{"formula": "orthorhombic Cd2Al2Te5", "sg": "Imm2", "xc": "HSE", "calculated band-gap energy [eV]": 1.35}
{"formula": "GeTe2", "sg": "I-42d", "xc": "HSEsol", "calculated band-gap energy [eV]": 0.82, "experiment": "GeTe2 (phase not stated): optical gap 0.84 eV (film, annealed at 60 °C, partly crystallised, Tauc plot)"}
{"formula": "trigonal ordered Zr0.5Ti0.5Cu", "sg": "P3m1", "xc": "r²SCAN", "average volume per atom [A^3/atom]": 15.6}
{"formula": "CoFeGaO4", "sg": "P4122", "xc": "r²SCAN+U", "volumetric mass density [g/cm3]": 5.62, "formation energy with respect to competing phases [meV/atom]": 21}
{"formula": "C15 ThMg2", "xc": "r²SCAN", "volumetric mass density [g/cm3]": 5.95, "formation energy with respect to competing phases [meV/atom]": 4, "energy of cohesion [eV per atom]": 3.12, "DOS(EF) [per eV per atom]": 0.84}
{"formula": "BeTe", "sg": "F-43m", "xc": "GGA-PBE", "E_form [eV per atom]": -0.36}
{"formula": "orthorhombic MnCr2I6", "sg": "Pnnm", "xc": "a test of r²SCAN+U+rVV10's magnetic order (no splitting calculated)", "average altermagnetic splitting ⟨ΔE⟩ from HSE06 [eV]": 0.000}
{"formula": "MnNbCl6", "sg": "C2/c", "xc": "r²SCAN+U+rVV10", "remark": "the magnetic order is undecided", "net magnetization [Bohr magnetons per atom]": 0.50}
{"formula": "triclinic KNiRuO4", "sg": "P-1", "xc": "r²SCAN+U", "average volume per atom [A^3/atom]": 14.0}
{"formula": "triclinic ordered Ga2Se2.5S0.5", "sg": "P1", "xc": "r²SCAN", "net magnetization [Bohr magnetons per atom]": 0.00}
{"formula": "ullmannite-type PdSbS", "sg": "P213", "xc": "GGA-PBE", "average volume per atom [A^3/atom]": 20.6}
{"formula": "cubic Mn2TaN4", "sg": "Fd-3m", "xc": "r²SCAN", "maximum local moment m_max [Bohr magnetons]": 3.10, "net magnetization [T]": 0.63, "unsigned degree of spin polarisation at EF [%]": 87, "magnetic energy difference ΔE = E_other − EFM (lowest-energy other order) [meV per magnetic atom]": -7}
{"formula": "orthorhombic Na3BiO4", "sg": "Cmmm", "xc": "r²SCAN", "net magnetization [Bohr magnetons per atom]": 0.00}
{"formula": "orthorhombic rubidium cadmium tribromide", "sg": "Pnma", "xc": "r²SCAN+rVV10", "net magnetization [Bohr magnetons per atom]": 0.00}
{"formula": "double perovskite Sr2CoTeO6", "xc": "PBEsol+DMFT at 600 K", "minimum of the magnetic-ion character at the VBM and at the CBM (DMFT, 0 if gapless or if the gap is set by a wide band) [%]": 8, "site-averaged persistent magnetic moment μ_Co in DMFT [Bohr magnetons]": 2.8}
{"formula": "rhombohedral lithium osmate", "sg": "R-3c", "xc": "r²SCAN linear response", "magnon band width W_mag (linear-response method) [meV]": 270, "linear-response Curie–Weiss temperature ΘCW [K]": -797, "magnon velocity from linear response [km/s]": 84.0}
{"formula": "rhombohedral VTcCl6", "sg": "R3", "xc": "r²SCAN with spin-orbit coupling, self-consistent", "K (self-consistent r2SCAN+SOC) [MJ/m³]": -0.70, "E_MCA per magnetic atom (self-consistent r2SCAN+SOC) [meV]": -0.424}
{"formula": "rhombohedral B13C2", "sg": "R-3m", "xc": "r²SCAN", "average volume per atom [A^3/atom]": 7.4}
{"formula": "rhombohedral TlScTe2", "sg": "R-3m", "xc": "GGA-PBE", "E_form [eV per atom]": -0.93}
{"formula": "tetragonal LaOsIrP", "sg": "P4/nmm", "xc": "r²SCAN", "volumetric mass density [g/cm3]": 11.63, "energy of cohesion [eV per atom]": 6.11, "DOS(EF) [per eV per atom]": 0.64}
{"formula": "monoclinic lutetium disilicate", "sg": "C2/m", "xc": "HSE", "calculated band-gap energy [eV]": 6.49, "experiment": "optical gap 7.15 eV (10 K, exciton peak in synchrotron VUV luminescence excitation)"}
{"formula": "cubic BaF2", "sg": "Fm-3m", "xc": "r²SCAN", "clamped-ion permittivity ε∞ computed with the r2SCAN functional": 2.27, "experiment": "electronic permittivity 2.15 (fluorite, 298 K)"}
{"formula": "Ba2HfZrO6", "sg": "Fm-3m", "xc": "HSE", "calculated band-gap energy [eV]": 4.91}
{"formula": "tetragonal SrCoIn4Sn", "sg": "P4/mmm", "case": "spin polarisation off", "xc": "r²SCAN", "average volume per atom [A^3/atom]": 23.7}